| compound | symmetry | system | functional | remark | result | experimental value |
|---|---|---|---|---|---|---|
| KMg4Bi3 | P4/mmm | - | MGGAC | - | hole mass (harmonic mean over directions) 0.394 m_e | - |
| HfZrSbN | P-6m2 | - | r²SCAN | - | volume 17.2 Å³/atom | - |
| CuC2N2Se2 | P-1 | - | HSE06+D3(BJ) | - | largest spin moment on one atom 0.594 μB | - |
| zinc telluride (ZnTe) | #186 | under an applied pressure of 2 GPa | HSE06 | - | calculated smallest direct gap 2.374 eV | ZnTe (F-43m) at ambient pressure: band gap = 2.26 eV |
| TiIrGe | #194 | - | LDA | doubtful | density of states within about 0.2 eV of the Fermi level 0.616 states/eV per atom | - |
| Sr2AgZn | #123 | - | r²SCAN | - | formation energy -0.19 eV/atom | - |
| Nb2WAl | P4/mmm | - | SCAN | - | density of states within about 0.4 eV of the Fermi level 0.677 states/eV per atom | - |
| Au2P2Se3S | #1 | - | vdW-DF-cx | - | calculated band gap 0.00 eV | - |